MgZnO2 (P3m1, no. 156) was studied in DFT (PBE), where its elastic stiffness coefficient c44 equals 43.42 GPa, its Poisson's ratio (Hill) equals 0.336, its vL (polycrystal) equals 6.615 km s⁻¹, its polycrystalline transverse sound velocity equals 3.285 km s⁻¹ and its θD from elastic constants equals 476.0 K.

Within LAK, N substituting for O in InAlO3 (R-3) (1 in 24) is found to have a net spin magnetisation per cell of 1 μ_B and a largest local spin magnetic moment μ_spin of 0.570 μ_B.

Within GLLB-SC, a sheet of tin monoxide (Pmn21, no. 31) (1-layer) is found to have a mh* (harmonic average over directions) of 1.087 m_0.

A (110) film of ZnCdO2 (approximately 9 Å thick, {100} in cubic notation, with strontium replacing the outermost cadmium) was studied in DFT (PBE), where its ⟨dNN⟩ equals 2.175 Å, its separation of the outermost nuclei along the surface normal equals 7.678 Å and its substituent–host NN distance in the slab equals 2.325 Å.

Within PBE+D3, In2AlAs2Sb(100) surface (Imm2, no. 44) (t_film = 6.5 Å) is found to have an EA of 4.54 eV.

Within DFT (r2SCAN), zinc-blende cadmium telluride(110) surface (t_film = 11.4 Å) (remark: doubtful: it includes the strain energy of another functional's geometry) is found to have a γ_surf of 0.27 J m⁻².

monoclinic GaAlO3(100) surface (t_film = 5.9 Å) was studied in PBE+D3(BJ), where its IP equals 6.85 eV.

Within SCC-DFTB+LJ (tight binding), a neutral vacancy in rhombohedral graphite (carbon) (32-atom supercell) (remark: doubtful: the moment doesn't fit the electron count, so bands are partly filled on this k-mesh) is found to have a net spin magnetisation per cell of 1.145 μ_B and a largest local spin magnetic moment μ_spin of 0.264 μ_B.

MnFeNi2(110) surface (Pmmm, no. 47) (t_film = 4.0 Å) was studied in MACE-MPA-0 (machine-learned potential) (remark: not the ground state), where its γ_surf equals 1.72 J m⁻².

Experimentally, Cu (Fm-3m) has a mean surface energy of 1.67 J/m² (near melting point). hcp copper(0001) surface (t_film = 8.3 Å) was studied in DFT (PBE), where its γ_surf equals 1.28 J m⁻².

Experiment gives SrTe (Fm-3m) a smallest direct gap of 3.6 eV (optical spectroscopy). rock-salt strontium telluride was studied in HSE06+D3(BJ), where its calculated band gap equals 2.40 eV.

La2TiMoN4 (P-6m2, no. 187) was studied in DFT-LDA, where its density of states within about 0.4 eV of the Fermi energy equals 0.257 states/eV per atom.

trigonal Se (P3221) was studied in PBE+D3(BJ), where its electron effective mass equals 0.09 m_0.

Within DFT (PBEsol), HfZr2Ti3N6 (C2/m) is found to have a lattice constant a of 10.31 Å, a lattice constant b of 3.103 Å, a unit-cell edge length c of 8.764 Å, a D_calc of 7.720 g cm⁻³, a ⟨dNN⟩ of 2.127 Å and a lattice parameter β (conventional cell) of 115.4 deg.

Within DFT (PBEsol), PtSn4(001) surface (Ccce, no. 68) (t_film = 9.8 Å) is found to have a density of states within about 0.2 eV of the Fermi energy of 0.530 states/eV per atom.

Cadmium on the iron site in CrFeO3 (R-3, no. 148) (on 1 of 8 sublattice sites) was studied in DFT (r2SCAN), where its lattice constant a equals 5.033 Å, its unit-cell edge length c equals 13.67 Å, its average bond length at the dopant site (3 nearest neighbors) equals 2.115 Å and its relative change in volume per atom equals 1.600 %.

In the lab, GaSe (P-6m2) shows an ionisation energy of 5.4 eV (ultraviolet photoemission in ultrahigh vacuum). Within PBE+D3(BJ), a sheet of GaSe (P-6m2) (2 layers) is found to have an IP of 5.46 eV.

Measurements on Ca2NI (R-3m) find a = 3.809, c = 21.795 Å. Within DFT (PBEsol), Ca2NI (R-3m, no. 166) is found to have a lattice constant a of 3.761 Å, a unit-cell edge length c of 21.64 Å, a D_calc of 4.154 g cm⁻³, a ⟨dNN⟩ of 2.670 Å and a shortest interatomic distance d_min of 2.477 Å.

Within SCAN, SrCaSn2O6 (I-42m, no. 121) (remark: doubtful: it includes the strain energy of another functional's geometry) is found to have a ΔEf of -2.52 eV/atom.

Within DFT (PBEsol), BaSr3F8 (Pm-3m) is found to have a mh* (harmonic average over directions) of 2.769 m_0, an arithmetic mean of the Voigt and Reuss shear moduli of 31.81 GPa, a Hill-averaged Young's modulus of 82.96 GPa, a maximum phonon frequency at Γ (simulation cell) of 354.8 cm-1, a ΔH_mix relative to BaF2 (Fm-3m) and SrF2 (Fm-3m) of 10.92 meV atom⁻¹ and a Poisson's ratio (Hill) of 0.304.

Within DFT (r2SCAN), CdZn2S2Se(100) surface (I-4m2, no. 119) (t_film = 4.0 Å) is found to have an IP of 6.03 eV.

Within DFT (PBE), Hg3Zn3Te2SSe3 (P31m, no. 157) is found to have a maximum phonon frequency at Γ (simulation cell) of 261.8 cm-1 and a ΔH_mix relative to HgZnSSe (P3m1) and HgZnTeSe (P3m1) of 0.346 meV atom⁻¹.

Barium on the potassium site in K2SbNbO6 (Pmm2, no. 25) (on 1 of 8 sublattice sites) was studied in DFT (r2SCAN) (remark: doubtful), where its substitutional energy equals -2.54 eV.

Within MACE-MPA-0 (machine-learned potential), FeNiSe2 (P-3m1, no. 164) is found to have a K0 of 63 GPa.